Calculated properties

Cs2Al2BiAsH2 (space group #156), m/n superlattice, m = 1, n = 1 | DFT (PBEsol) | E_f: -0.33 eV atom⁻¹
Mg2Pt2AlGa (space group #187), m/n superlattice, m = 1, n = 1 | DFT-LDA (remark: doubtful: it includes the strain energy of another functional's geometry) | E_f: -0.76 eV atom⁻¹
ZrTiMn2Co2Ga2 (space group #115), m/n superlattice, m = 1, n = 1 | MACE-MPA-0 (machine-learned potential) | E_f: -0.32 eV atom⁻¹
Sc2ZrO (space group P63/mmc) | SevenNet-l3i5 (machine-learned potential) (remark: doubtful: it relaxed to a cell whose proportions differ from the given one's by over 8%) | E_f: -1.23 eV atom⁻¹
LaAg2Al2 (space group #139) | HSE06 hybrid DFT (remark: doubtful: it includes the strain energy of another functional's geometry) | E_f: -0.40 eV atom⁻¹
Sn6TeSe (space group Pmmm), 1 + 1 superlattice | DFT (PBEsol) | E_f: -0.15 eV atom⁻¹
BaSrMgZnSi2 (space group #6), m/n superlattice, m = 2, n = 2 | PET-OMAD-S (machine-learned potential) | E_f: -0.39 eV atom⁻¹
Sr4RhAu (space group #123), m/n superlattice, m = 1, n = 1 | rSCAN (remark: doubtful: it includes the strain energy of another functional's geometry) | E_f: -0.37 eV atom⁻¹
fluorite-type PtAl2 (space group Fm-3m) | DFT-LDA | E_f: -0.91 eV atom⁻¹ [measured: formation enthalpy = -252 kJ/mol (quoted from the de Boer and Pretorius compilations)]
LaAuCuGaSn (space group #129), m/n superlattice, m = 1, n = 1 | r2SCAN meta-GGA (remark: doubtful: it includes the strain energy of another functional's geometry) | E_f: -0.61 eV atom⁻¹
WMoAs2Br2 (space group #156) | RPA@r²SCAN | E_f: -0.18 eV atom⁻¹
Sc2VPO8 (space group #13), m/n superlattice, m = 2, n = 2 | OFR2 (remark: doubtful: it includes the strain energy of another functional's geometry) | E_f: -2.97 eV atom⁻¹
HfMn2Co2Zn (space group P-4m2), 2 + 2 superlattice | SevenNet-l3i5 (machine-learned potential) | E_f: -0.17 eV atom⁻¹
Ti2Cu3Ag3 (space group Pmm2), 1 + 1 superlattice | r2SCAN meta-GGA | E_f: 0.08 eV atom⁻¹
Y3ZrRh4 (space group P4/mmm) | PET-OMAD-S (machine-learned potential) | E_f: -0.82 eV atom⁻¹
Mo4Rh2CoNi (space group #11), m/n superlattice, m = 2, n = 2 | DFT (PBEsol) | E_f: -0.11 eV atom⁻¹
K2ZrTiO6 (space group #10), m/n superlattice, m = 2, n = 2 | DFT (PBEsol) | E_f: -2.46 eV atom⁻¹
CsNiS2 (space group #166) | SOGGA (remark: doubtful: it includes the strain energy of another functional's geometry) | E_f: -0.46 eV atom⁻¹
In3GaTe2S2 (space group #6) | DFT (PBEsol) | E_f: -0.35 eV atom⁻¹
Ti2TaMoCu2 (space group #99), m/n superlattice, m = 1, n = 1 | HSE06 hybrid DFT | E_f: -0.13 eV atom⁻¹
Nd2MnReGe2 (space group #115), m/n superlattice, m = 1, n = 1 | r2SCAN meta-GGA (remark: doubtful: the cell isn't fully relaxed) | E_f: -0.50 eV atom⁻¹
Hg2ZnCdS4 (space group #6), m/n superlattice, m = 2, n = 2 | DFT (PBEsol) | E_f: -0.43 eV atom⁻¹
Cr2C (space group #140) | HSE06 hybrid DFT | E_f: 0.75 eV atom⁻¹
HgSnSe (space group Cmme) | PBEsol+D3(BJ) (remark: doubtful: it includes the strain energy of another functional's geometry) | E_f: -0.24 eV atom⁻¹